DFT results

- Pb5STe4 [I4/mmm]: PET-MAD-S 1.6 (machine-learned potential) single-crystal elastic constant C44 9.68 GPa, Poisson's ratio (Voigt–Reuss–Hill average) 0.282, polycrystalline P-wave velocity 2.926 km s⁻¹, polycrystalline shear wave velocity 1.611 km s⁻¹, Debye temperature derived from elastic moduli 165.8 K
- zincblende magnesium telluride: DFT-PBE volume 34.5 A^3/atom; vs experimental value: MgTe (P63mc): volume = 33.00 Å³/atom (diffraction)